First-principles data

1. Ca$_{6}$AgZn$_{2}$ [#71]: r2SCAN meta-GGA magnetic polarization J 0.010 T, spin polarization at the Fermi level 1 %
2. Sc$_{4}$FeSb [#15]: r2SCAN meta-GGA magnetic polarization J 0.072 T, spin polarization at the Fermi level -7 %
3. K$_{4}$AgPu$_{3}$S$_{8}$ [#12]: r2SCAN+rVV10 magnetic polarization J 0.37 T, spin polarization at the Fermi level 100 %
4. NaEuHgSb [#216]: r2SCAN+rVV10 magnetic polarization J 0.74 T
5. K2AmF7 [C2/c]: r2SCAN meta-GGA magnetic polarization J 0.31 T
6. Fe2Pd8Cu [C2/m]: r2SCAN meta-GGA magnetic polarization J 0.67 T, spin polarization at the Fermi level -65 %
7. Sc$_{2}$Co$_{2}$Ge [#71]: r2SCAN meta-GGA magnetic polarization J 0.15 T, spin polarization at the Fermi level -13 %
8. UB$_{2}$C [#166]: r2SCAN meta-GGA magnetic polarization J 0.18 T, spin polarization at the Fermi level 6 %
9. Am$_{5}$Ta$_{2}$O$_{12}$ [#12]: r2SCAN meta-GGA magnetic polarization J 1.28 T, spin polarization at the Fermi level 100 %
10. TlEu2Br6 [P-31m]: r2SCAN+rVV10 magnetic polarization J 0.45 T, spin polarization at the Fermi level 100 %
11. Li$_{3}$In$_{3}$RhO$_{8}$ [#166]: r2SCAN meta-GGA magnetic polarization J 0.069 T
12. Rb$_{2}$CePa$_{2}$Te$_{6}$ [#12]: r2SCAN+rVV10 magnetic polarization J 0.10 T, spin polarization at the Fermi level 100 %
13. ZrTiGa [#129]: r2SCAN meta-GGA magnetic polarization J 0.18 T, spin polarization at the Fermi level 13 %
14. Ta$_{3}$WMn$_{8}$ [#1]: r2SCAN meta-GGA magnetic polarization J 0.11 T, spin polarization at the Fermi level 22 %
15. K$_{2}$CuP$_{4}$O$_{12}$ [#9]: r2SCAN meta-GGA magnetic polarization J 0.045 T
16. Mn5SiB2 [I4/mcm]: r2SCAN meta-GGA magnetic polarization J 1.39 T, spin polarization at the Fermi level 45 % [experiment: saturation moment per atom = 0.7662 μB (polycrystal, 5 K, SQUID magnetometry)]